Calculations on monoclinic RhMnB2P2 (Pm) with PBE yield a magnetization M of 0.34 Bohr magnetons per atom. Calculations on cubic ordered In0.5Ga0.5 (Pm-3m) with PBEsol yield an average volume per atom of 22.0 Å³ per atom. Calculations on tetragonal ordered Hf0.5Zr0.5S2 (P4/nbm) with PET-MAD-S 1.6 (machine-learned potential) yield an average volume per atom of 20.7 Å³ per atom. Calculations on rhombohedral MoTiNa2O6 (R3) with LDA yield an effective mass of electrons of 0.83 m_0. Calculations on tetragonal Nb2InCsO7 (P4/mmm) with PBE (remark: doubtful: it includes the strain energy of another functional's geometry) yield a ΔHf of -2.08 eV per atom. Calculations on ZnSnO3 (R32) with PBEsol yield a calculated density of 6.739 g/cc, a ⟨dNN⟩ of 2.033 angstrom, a cell length a of 5.278 angstrom, a c-axis length of 14.22 angstrom and an average distance from the Sn site to its 6 nearest neighbors of 2.092 angstrom. Calculations on Pb2ZrTiO6 (Amm2) (-2% uniaxial strain along [100]) with PBEsol yield an average volume per atom of 13.5 Å³ per atom. With PBE+D3(BJ), we obtain for monoclinic AlIn5P4As2 (Cm) an effective mass of electrons of 0.05 m_0. With PBE+U, we obtain for Na4Ni3ZnF12 (Im-3m) an average volume per atom of 12.8 Å³ per atom. With r2SCAN, we obtain for tetragonal ZrS (P4/nmm) (+1% isotropic strain within the (100) plane) a c-axis length of 5.611 angstrom, a calculated density of 5.631 g/cc, a ⟨dNN⟩ of 2.621 angstrom, a minimum distance from Zr to its nearest neighbors of 2.621 angstrom, a maximum first-shell bond length around zirconium of 2.922 angstrom and an out-of-plane strain normal to (100) of -1.024 %. Experimentally, unstrained ZrS (P4/nmm) has a = 3.55, c = 6.31 Å (diffraction). With PBE+U, we obtain for orthorhombic In7EuK2 (Cmcm) a magnetization M of 0.00 Bohr magnetons per atom. With GFN1-xTB (tight binding), we obtain for monoclinic Pb2SiSe4 (P21/c) (+3% [001] uniaxial strain, lateral dimensions fixed) an energy difference ΔE with respect to the unstrained lattice of 4.586 meV atom⁻¹ and a longitudinal stress in uniaxial tension (+) or compression (−) of 1.804 GPa. Calculations on orthorhombic Al2CuAg2 (Immm) (+1% isotropic strain within the (001) plane) with EAM (force field) (remark: doubtful: it relaxed to a cell whose proportions differ from the given one's by over 8%) yield an energy difference ΔE with respect to the unstrained lattice of 1.744 meV atom⁻¹ and a mean in-plane normal stress in the tension-positive convention of 1.741 GPa. Calculations on GaAlAsSb (Pmm2) with LDA (remark: without LO-TO splitting) yield an ω_max(Γ) of 352 cm⁻¹. Calculations on Sb2S3 (R-3m) with r2SCAN+D4 yield an average volume per atom of 24.4 Å³ per atom. Experimentally, Sb2S3 (Pnma) has a volume of 24.37 Å³/atom (diffraction). Calculations on monoclinic NiCsSi3O8 (C2) with r2SCAN yield a theoretical k-mesh bandgap (can be wider than the actual bandgap, values under 0.1 eV given as 0) of 1.62 eV.